L12 MnPt3 (#221) by r²SCAN => bulk modulus 228 GPa
LaMnSb3 (Pbcm) by r²SCAN+rVV10 => bulk modulus 63 GPa
cinnabar (HgS) by r²SCAN+D4 => bulk modulus 21 GPa; vs measured: bulk modulus 19.4 GPa (cinnabar, powder, compressibility data)
GeLaRu (#129) by r²SCAN+rVV10 => bulk modulus 80 GPa
Ga20O48Sc11Tc (#22) by r²SCAN => bulk modulus 178 GPa
Li5O5Sb (#12) by r²SCAN+rVV10 => bulk modulus 105 GPa
Ga2Sb4SiZn (#121) by r²SCAN+rVV10 => bulk modulus 58 GPa
Cd2HgS3 (#9) by r²SCAN+rVV10 => bulk modulus 63 GPa
Ag2BaSiTe4 (#23) by r²SCAN+rVV10 => bulk modulus 32 GPa
In4SbSe3 (#139) by r²SCAN+rVV10 => bulk modulus 61 GPa
Ag16Cu8P7ReSe32 (#1) by r²SCAN => bulk modulus 42 GPa
Cu2S2SnTe (#44) by r²SCAN => bulk modulus 64 GPa